DFT results

Compound; Space group; System; Method; Energy above the Pourbaix hull at pH = 1 and E = 0.3 V [eV atom⁻¹]; Proportion of atoms other than O and H forming aqueous or gaseous species at 0.3 V and pH 1 [%]; Volume ratio of oxygen-containing solid products to the parent phase at pH 1 and 0.3 V
Co₆Ge₂Si; Amm2; pH: 1; a Pourbaix diagram (r²SCAN, with tabulated energies of ions and oxides); 1.85; 100; 0.0
titanium gallium nitride (Ti₄GaN₂); Cmcm; pH: 1; a Pourbaix diagram (r²SCAN, with tabulated energies of ions and oxides); 2.50; 100; 0.0